* monoclinic PbZn3Se2STe in Cm, monoclinic, in the CdZn3Se2STe lattice: PBEsol (remark: doubtful: this method may have relaxed the cell to another structure than the given one; without LO-TO splitting) highest zone-center phonon frequency 271 cm-1
* Sc3C2 in R-3m, on the lattice of Sc3N2: SevenNet-0 (machine-learned potential) (remark: without LO-TO splitting) highest zone-center phonon frequency 665 cm-1
* Mg2Nb2Zr in I4/mmm, on the lattice of Mg2Hf2Zr: PET-OMAD-S (machine-learned potential) (remark: without LO-TO splitting) highest zone-center phonon frequency 185 cm-1
* tetragonal Rb2SeCl4IBr in I4mm, tetragonal, ε_biax = -1.2% in the (110) plane: PBEsol (remark: without LO-TO splitting) highest zone-center phonon frequency 267 cm-1
* rhombohedral La6BiSe12 in R-3, rhombohedral: PBEsol (remark: without LO-TO splitting) highest zone-center phonon frequency 186 cm-1
* tetragonal LiSrAs in P4/nmm, tetragonal, in the LiSrP lattice: GAM (remark: without LO-TO splitting) highest zone-center phonon frequency 413 cm-1
* orthorhombic WAlO4 in Cmmm, orthorhombic: HSE06 (remark: without LO-TO splitting) highest zone-center phonon frequency 904 cm-1
* orthorhombic CuGeO3, under biaxial strain of +1% in the (001) plane, other dimensions fixed: HSE06+D3(BJ) (remark: not the ground state; without LO-TO splitting) highest zone-center phonon frequency 898 cm-1; vs experimental value: unstrained CuGeO3 (orthorhombic, Pmma): highest zone-centre phonon 880 cm⁻¹ (powder, 300 K, FT-Raman spectroscopy)